Calculated properties

Q: What does PBEsol+D3 give for gamma′-gallium(II) selenide (R$\bar{3}$m, #166)?
A: The average volume per atom is 23.8 Å3/atom.
Experimentally, GaSe (P63/mmc) has a volume of 24.24 Å³/atom (diffraction).

Q: What does mBEEF give for Mg2Hg2Se3S (Pm)?
A: The average volume per atom is 26.9 Å3/atom.

Q: What does r2SCAN give for Hf$_{2}$AlB$_{6}$ (P6/mmm, #191)?
A: The average volume per atom is 9.4 Å3/atom.

Q: What does rev-vdW-DF2 give for Ge$_{6}$TeS$_{5}$ (Cm, #8)?
A: The average volume per atom is 22.8 Å3/atom.

Q: What does MACE-MPA-0 (machine-learned potential) give for Li$_{2}$SnPb$_{3}$Cl$_{10}$ (P1, #1) (remark: doubtful: it relaxed to a cell whose proportions differ from the given one's by over 8%)?
A: The average volume per atom is 30.9 Å3/atom.

Q: What does PET-OMat-S (machine-learned potential) give for SrAg$_{5}$Se$_{4}$ (Immm, #71)?
A: The average volume per atom is 24.7 Å3/atom.

Q: What does PET-OMat-S (machine-learned potential) give for Sn3Ge3SeS3Te2 (Cm)?
A: The average volume per atom is 26.6 Å3/atom.

Q: What does vdW-DF-C09 give for Li$_{2}$TlCl$_{3}$ (Immm, #71)?
A: The average volume per atom is 22.2 Å3/atom.

Task: estimate the HSE06 result for cobalt monoboride (Cmcm, #63).
Answer: average volume per atom 7.5 Å3/atom
In experiments on CoB (Pnma), the volume is 7.86 Å³/atom (diffraction).

Q: What does r2SCAN+D4 give for Ag$_{3}$AsO$_{3}$ (R3c, #161)?
A: The average volume per atom is 13.9 Å3/atom.

Task: estimate the BEEF-vdW result for Zn$_{3}$Tl$_{2}$Se$_{6}$ (R3, #146).
Answer: average volume per atom 27.9 Å3/atom

Q: What does HSE06 give for Hf2N (P-3m1)?
A: The average volume per atom is 15.6 Å3/atom.

Q: What does r2SCAN give for Sc$_{8}$C$_{2}$BiPb$_{3}$ (Amm2, #38)?
A: The average volume per atom is 21.7 Å3/atom.

Q: What does MACE-MPA-0 (machine-learned potential) give for Ba2HgIn (Immm)?
A: The average volume per atom is 38.0 Å3/atom.

Q: What does SOGGA11 give for SrCa$_{3}$Pt$_{2}$Pd (R3m, #160)?
A: The average volume per atom is 26.8 Å3/atom.

Q: What does r2SCAN give for Y$_{5}$Te (P4/mmm, #123)?
A: The average volume per atom is 31.0 Å3/atom.

Task: estimate the rVV10 result for AlOCl (Pca21).
Answer: average volume per atom 18.7 Å3/atom
Measurements on AlOCl (Pmmn) find a volume of 16.71 Å³/atom (diffraction).

Q: What does HSE06 give for Mg8TaNb3O18 (P3)?
A: The average volume per atom is 10.7 Å3/atom.

Task: estimate the PET-OMat-S (machine-learned potential) result for Ti$_{3}$MoC$_{4}$ (I4/mmm, #139).
Answer: average volume per atom 10.2 Å3/atom

Q: What does PBEsol give for Cu$_{4}$ZnHgSn$_{2}$Se$_{4}$Te$_{4}$ (Amm2, #38)?
A: The average volume per atom is 26.1 Å3/atom.

Q: What does PBEsol give for Mn2Fe2Co3 (I4/mmm)?
A: The average volume per atom is 10.8 Å3/atom.

Q: What does PBEsol give for Mg$_{6}$STe$_{3}$Se$_{2}$ (C2/m, #12)?
A: The average volume per atom is 22.5 Å3/atom.

Task: estimate the PBEsol result for MgScPd$_{4}$Sn$_{2}$ (R$\bar{3}$m, #166).
Answer: average volume per atom 16.8 Å3/atom

Q: What does r2SCAN give for Sr$_{2}$Ag$_{3}$AlSn$_{4}$ (P$\bar{4}$m2, #115)?
A: The average volume per atom is 25.3 Å3/atom.

Task: estimate the PBEsol result for KSrRhH$_{6}$ (F$\bar{4}$3m, #216).
Answer: average volume per atom 12.5 Å3/atom

Q: What does PET-OMat-S (machine-learned potential) give for Sc$_{5}$Fe (C2/m, #12)?
A: The average volume per atom is 21.7 Å3/atom.

Task: estimate the r2SCAN result for W2NiB2 (Immm).
Answer: average volume per atom 10.2 Å3/atom

Q: What does HSE06 give for delta-lithium aluminum oxide?
A: The average volume per atom is 7.7 Å3/atom.
Measurements on LiAlO2 (P41212) find a volume of 10.43 Å³/atom (345 K, diffraction).

Q: What does PET-MAD-S 1.6 (machine-learned potential) give for BaIrSnGe (P4/nmm, #129)?
A: The average volume per atom is 27.2 Å3/atom.

Task: estimate the PBEsol result for MnPd$_{10}$ (C2/m, #12).
Answer: average volume per atom 14.5 Å3/atom

Q: What does MACE-MPA-0 (machine-learned potential) give for LaCrAs$_{2}$ (R$\bar{3}$m, #166)?
A: The average volume per atom is 21.7 Å3/atom.

Q: What does PET-OMAD-S (machine-learned potential) give for Mg$_{8}$SbAs$_{3}$N$_{2}$ (Amm2, #38)?
A: The average volume per atom is 17.5 Å3/atom.